Compound; Space group; System; Functional; Remark; Result; experiment
kyanite (Al₂SiO₅); #2; Bi replacing Si (Bi_Si) (site 1 of 2), substituted fraction x = 1/4; hybrid DFT (HSE06); -; "theoretical widest band gap in the vicinity of the Fermi level 3.371 eV; theoretical occupied-unoccupied gap 1.341 eV; net spin magnetisation per cell 1 μB; maximum atom-resolved spin moment 0.254 μB"; undoped Al2SiO5 (kyanite, P-1): band gap = 9.4 eV (300 K, normal-incidence specular reflectance)
AlSCl; #11; neutral Al vacancy defect (Vac_Al), 48-atom host supercell; DFT-LDA; -; "theoretical widest band gap in the vicinity of the Fermi level 1.825 eV; theoretical occupied-unoccupied gap 0.607 eV"; -
Al₂NaKSi₂; #99; Ga replacing Al (Ga_Al), substituted fraction x = 1/16; r2SCANh; -; "theoretical widest band gap in the vicinity of the Fermi level 0.415 eV; theoretical occupied-unoccupied gap 0.415 eV"; -
hexagonal GaP; -; Nb replacing Ga (Nb_Ga), substituted fraction x = 1/18; GW (G0W0 from r2SCAN); -; "theoretical widest band gap in the vicinity of the Fermi level 0.838 eV; theoretical occupied-unoccupied gap 0.838 eV"; GaP (P63mc): band gap = 2.19 eV (nanostructure, film, 10 K, photoluminescence excitation)
K2CO3; P21/c; neutral O vacancy (site 3 of 3), 24-atom cell; DFT (r2SCAN); -; "theoretical widest band gap in the vicinity of the Fermi level 3.163 eV; theoretical occupied-unoccupied gap 3.163 eV"; -
KInCl3; R3; Br substituting for Cl (site 2 of 2), 8.33% Br; hybrid DFT (HSE06); -; "theoretical widest band gap in the vicinity of the Fermi level 3.165 eV; theoretical occupied-unoccupied gap 3.165 eV"; -
GaCsSe₂; #5; neutral Ga vacancy defect (Vac_Ga) (site 2 of 2), 32-atom host supercell; DD-PBE0; -; "theoretical widest band gap in the vicinity of the Fermi level 2.018 eV; net spin magnetisation per cell 1 μB; maximum atom-resolved spin moment 0.195 μB"; -
MnIn₂TeO₈; #65; Cd replacing In (Cd_In), substituted fraction x = 1/4; HISS; -; "theoretical widest band gap in the vicinity of the Fermi level 1.832 eV; theoretical occupied-unoccupied gap 0.000 eV; net spin magnetisation per cell 5 μB; maximum atom-resolved spin moment 2.832 μB"; -
ScK₃Cl₆; #148; -; DFT-LDA; -; "theoretical widest band gap in the vicinity of the Fermi level 4.128 eV; theoretical occupied-unoccupied gap 4.128 eV"; -
Zn₃Mg₄O₇; #166; -; HSEsol; -; "theoretical widest band gap in the vicinity of the Fermi level 3.683 eV; theoretical occupied-unoccupied gap 3.683 eV"; -
Al₃Ga₅P₂As₆; #6; -; DFT (PBEsol); -; "theoretical widest band gap in the vicinity of the Fermi level 1.002 eV; theoretical occupied-unoccupied gap 1.002 eV"; -
GaSb; #136; neutral antisite Ga on the Sb sublattice (Ga_Sb), 32-atom host supercell; rSCAN; -; "theoretical widest band gap in the vicinity of the Fermi level 0.207 eV; theoretical occupied-unoccupied gap 0.000 eV"; undoped GaSb (sphalerite, F-43m): band gap = 0.72 eV (at Γ)
SrCaGa4O8; Imm2; neutral Sr interstitial, 28-atom cell; HSE12; -; "theoretical widest band gap in the vicinity of the Fermi level 4.340 eV; theoretical occupied-unoccupied gap 4.340 eV"; -
CaP2N4; Cc; -; DD-RSH-CAM; -; "theoretical widest band gap in the vicinity of the Fermi level 6.191 eV; theoretical occupied-unoccupied gap 6.191 eV"; -
In2Ga2PAs3; Fmm2; neutral Ga vacancy, 32-atom cell; hybrid DFT (HSE06); -; "theoretical widest band gap in the vicinity of the Fermi level 0.780 eV; theoretical occupied-unoccupied gap 0.000 eV"; -
In2Te3; Cm; Sb substituting for Te (3-fold site), 1 in 21; mBEEF; -; "theoretical widest band gap in the vicinity of the Fermi level 0.696 eV; theoretical occupied-unoccupied gap 0.000 eV"; undoped In2Te3 (sphalerite, high-temperature, F-43m): band gap = 1.0 eV (298 K, approximate)
Al₂Mg₃Se₆; #146; -; DFT (PBEsol); -; "theoretical widest band gap in the vicinity of the Fermi level 2.083 eV; theoretical occupied-unoccupied gap 2.083 eV"; -
SnSb₂Te₄; #166; Ag replacing Sn (Ag_Sn), substituted fraction x = 1/4; optB86b-vdW; -; "theoretical widest band gap in the vicinity of the Fermi level 0.378 eV; theoretical occupied-unoccupied gap 0.000 eV"; -
Cu2ZnGeS2Se2; Fmm2; neutral S vacancy, 32-atom cell; B1WC; -; "theoretical widest band gap in the vicinity of the Fermi level 1.085 eV; theoretical occupied-unoccupied gap 1.085 eV"; Cu2ZnGeS2Se2 (alloy, I-4): band gap = 1.69 eV (film, external quantum efficiency edge)
β-Si3N4; P63/m; Be substituting for Si, 1 in 18; r2SCAN+rVV10; doubtful: the moment doesn't fit the electron count, so bands are partly filled on this k-mesh; "theoretical widest band gap in the vicinity of the Fermi level 4.381 eV; theoretical occupied-unoccupied gap 0.000 eV"; undoped Si3N4 (amorphous): band gap = 5.0 eV (298 K)
MoO₃; #1; neutral O vacancy defect (Vac_O) (site 12 of 12), 32-atom host supercell; hybrid DFT (HSE06); -; "theoretical widest band gap in the vicinity of the Fermi level 1.965 eV; theoretical occupied-unoccupied gap 0.000 eV; net spin magnetisation per cell 0.000 μB; maximum atom-resolved spin moment 0.000 μB"; undoped MoO3 (Pnma): band gap = 2.9 eV (direct)
Zn₂SrO₃; #71; Hg replacing Zn (Hg_Zn), substituted fraction x = 1/18; PBEsol0+SOC; -; "theoretical widest band gap in the vicinity of the Fermi level 3.280 eV; theoretical occupied-unoccupied gap 3.280 eV"; -
In₂MgO₄; #74; Cd replacing In (Cd_In) (6-fold site), substituted fraction x = 1/8; DD-RSH-CAM; -; "theoretical widest band gap in the vicinity of the Fermi level 1.613 eV; theoretical occupied-unoccupied gap 1.596 eV; net spin magnetisation per cell 1 μB; maximum atom-resolved spin moment 0.361 μB"; -
TiFe₃Bi₃PbO₁₂; #1; -; hybrid DFT (HSE06); not the ground state; "theoretical widest band gap in the vicinity of the Fermi level 2.761 eV; theoretical occupied-unoccupied gap 2.761 eV; maximum atom-resolved spin moment 3.981 μB"; -
BeP₂; #15; Co replacing P (Co_P) (site 1 of 5), substituted fraction x = 1/48; evGW@r2SCAN; doubtful: the step to a band edge, which was taken from another method's bands, may not hold here; "theoretical widest band gap in the vicinity of the Fermi level 1.137 eV; theoretical occupied-unoccupied gap 1.137 eV"; -
Al₄CdSb₄S; #8; Bi replacing Sb (Bi_Sb) (site 2 of 4), substituted fraction x = 1/12; revPBE0; -; "theoretical widest band gap in the vicinity of the Fermi level 1.982 eV; theoretical occupied-unoccupied gap 1.982 eV"; -
ZrHf₂S₄Se₂; -; Sc replacing Zr (Sc_Zr) in a sheet, substituted fraction x = 1/4; r2SCAN+rVV10; -; "theoretical widest band gap in the vicinity of the Fermi level 1.381 eV; theoretical occupied-unoccupied gap 0.000 eV"; -
CrZnScO₄; #74; neutral Sc vacancy defect (Vac_Sc), 28-atom host supercell; SOGGA; -; "theoretical widest band gap in the vicinity of the Fermi level 0.974 eV; theoretical occupied-unoccupied gap 0.000 eV"; -
Ba3InSe4Cl; I4/mcm; -; hybrid DFT (HSE06); -; "theoretical widest band gap in the vicinity of the Fermi level 3.285 eV; theoretical occupied-unoccupied gap 3.285 eV"; -
TaLaBa₂O₆; #12; Cs replacing Ba (Cs_Ba), substituted fraction x = 1/8; DFT (PBEsol); -; "theoretical widest band gap in the vicinity of the Fermi level 3.707 eV; theoretical occupied-unoccupied gap 0.000 eV"; -
TiCaO₃; #74; Se replacing O (Se_O) (4-fold site), substituted fraction x = 1/24; PBE0; -; "theoretical widest band gap in the vicinity of the Fermi level 3.665 eV; theoretical occupied-unoccupied gap 3.665 eV"; undoped TiCaO3 (Pnma): band gap = 3.2 eV (powder, 295 K, UV-vis absorption)
tetragonal perovskite TiBaO₃; -; Lu replacing Ba (Lu_Ba), substituted fraction x = 1/8; hybrid DFT (HSE06); -; "theoretical widest band gap in the vicinity of the Fermi level 3.460 eV; theoretical occupied-unoccupied gap 0.000 eV"; undoped TiBaO3 (tetragonal, P4mm): band gap = 3.3 eV